| crystal | symmetry | experimental value | theory | remark | result |
|---|---|---|---|---|---|
| KPuF4 | P4/mmm | - | DFT (r2SCAN) | - | formation energy -3.79 eV per atom |
| Ca4ZnO5 | I4 | - | DFT (r2SCAN) | - | pressure coefficient of the band gap dE_g/dP 44.7 meV/GPa; calculated band-gap deformation potential dE_g/d ln V -5.17 eV; calculated direct band gap deformation potential ∂E_g,dir/∂ln V -6.83 eV; bulk modulus B 116 GPa |
| Cu2AuZnAl | P21/m | - | DFT (r2SCAN) | - | mean Bader effective charge Q_B of Cu -0.22 e; mean Bader effective charge Q_B of Au -1.63 e; mean Bader effective charge Q_B of Zn 0.32 e; mean Bader effective charge Q_B of Al 1.75 e |
| ScMgAuIn | F-43m | - | DFT (r2SCAN) | - | real dielectric function ε_1(633 nm) -0.08; ε_2 at 633 nm 12 |
| cesium sulfamate | P21/c | - | DFT (r2SCAN) | - | pressure coefficient of the band gap dE_g/dP 205 meV/GPa; calculated band-gap deformation potential dE_g/d ln V -3.25 eV; calculated direct band gap deformation potential ∂E_g,dir/∂ln V -3.31 eV; bulk modulus B 15.8 GPa |
| Mg2ZnSi | Amm2 | - | DFT (r2SCAN) | - | electric field gradient V_zz at Zn 5.86 ×10²¹ V/m²; Zn quadrupolar asymmetry parameter η_Q 0.29; magnitude of C_Q(Zn) 17.3 MHz; highest Zn NQR frequency 5.10 MHz; electric field gradient V_zz at Si -1.95 ×10²¹ V/m²; Si quadrupolar asymmetry parameter η_Q 0.52 |
| MnPd12Au3 | P4/mmm | - | DFT (r2SCAN) | - | calculated bandgap 0.00 eV |
| Na2LiHgF6 | P1 | - | DFT (r2SCAN) | - | electron DOS effective mass 16 m0; CB effective density of states at 300 K 1.6e+21 per cm³; separation between the lowest conduction band and the next one of the same spin 4.14 eV; exchange splitting between the conduction band minima of the two spin channels 3.70 eV; hole effective mass m_h* 4.7 m0; density of states effective mass of holes 3.2 m0 |
| defect chalcopyrite zinc aluminum telluride | - | - | r²SCAN+rVV10 | - | energy separation between the two highest valence bands 0.00 eV |
| Hf2RuB2 | P4/mbm | - | DFT (r2SCAN) | - | mean Bader effective charge Q_B of Hf 1.72 e; mean Bader effective charge Q_B of Ru -0.87 e; mean Bader effective charge Q_B of B -1.28 e |
| Fe7Co | Cmmm | - | DFT (r2SCAN) | - | magnetic moment 2.55 Bohr magnetons per atom |
| Cs4TlCa3Br12 | Im-3m | - | r²SCAN+rVV10 | - | average electron effective mass 2.30 m0 |
| HgAu2S2 | C2/m | - | r²SCAN+rVV10 | - | in-plane electron effective mass 0.20 m0; electron DOS effective mass 0.39 m0; CB effective density of states at 300 K 6.1e+18 per cm³; energy separation between the two lowest conduction bands 1.56 eV; hole effective mass m_h* 0.79 m0; in-plane m_h* 0.91 m0 |
| lanthanum pentaphosphate | P21/c | - | hybrid DFT (HSE06) | - | calculated bandgap 7.57 eV |
| PbZrO4 | I41/a | - | DFT (r2SCAN) | - | modulus of rigidity 41.9 GPa; Young's modulus E 116 GPa; negative ratio of transverse to axial strain 0.39; density ρ 8.24 g/cm³; bulk modulus B 169 GPa; universal elastic anisotropy index 5.6 |
| SrYBi2 | R-3m | - | r²SCAN+rVV10 | - | n(Y 4d) per atom summed over filled states 1.9; n(Bi 6s) per atom summed over filled states 1.7; Bi 6s-band center vs. E_F (occupied states) -9.89 eV; n(Bi 6p) per atom summed over filled states 4.1; Bi 6p-band center vs. E_F (occupied states) -1.23 eV |
| C18H4N2O4 | P21/c | - | r²SCAN+rVV10 | - | mean Bader basin volume V_Bader of C 9.1 Å3; mean Bader basin volume V_Bader of H 5.8 Å3; mean Bader basin volume V_Bader of O 17.0 Å3; mean Bader basin volume V_Bader of N 23.0 Å3 |
| ZnNiCr4S8 | F-43m | - | DFT (r2SCAN) | - | first-neighbor distance r(Ni–S) 2.28 Å; first-neighbor distance r(Zn–S) 2.32 Å; first-neighbor distance r(Cr–S) 2.40 Å |
| TiVNi | P4/nmm | - | DFT (r2SCAN) | - | mean atomic volume 13.4 Å³/atom |
| Ta2VMn | P4/mmm | - | DFT (r2SCAN) | - | total DOS at the Fermi energy calculated with SOC 0.94 per eV per atom; SOC-corrected cohesive energy 5.77 eV per atom |
| Sr2RuGa | R3m | - | r²SCAN+rVV10 | metallic, and in good metals electrons carry most of the heat | Wiedemann–Franz estimate of the electron thermal conductivity in r2SCAN at 300 K 30 W/m·K; Pugh ratio (K/G) 2.72; longitudinal sound velocity 3.18 km s⁻¹; v_t 1.58 km s⁻¹; Debye-averaged speed of sound 1.77 km s⁻¹; θ_Debye 166 K; glass limit of κ_lat 0.35 W/m·K |
| Ti4Mn2Zn3C3 | C2/c | - | DFT (r2SCAN) | - | ρλ figure of merit along the worst transport axis 63.8 ×10⁻¹⁶ Ω m²; degree of spin polarization of the current -24 % |
| tellurium dioxide | Ima2 | TeO2 (P41212): band gap 3.58 eV (powder, 295 K, diffuse reflectance) | hybrid DFT (HSE06) | - | calculated bandgap 3.93 eV |
| K2(O2)Cl | I4/mmm | - | DFT (r2SCAN) | - | magnitude of C_Q(Cl) 0.764 MHz; highest Cl NQR frequency 0.383 MHz; electric field gradient V_zz at O -25.6 ×10²¹ V/m²; O quadrupolar asymmetry parameter η_Q 0.80; magnitude of C_Q(O) 15.9 MHz; highest O NQR frequency 4.33 MHz |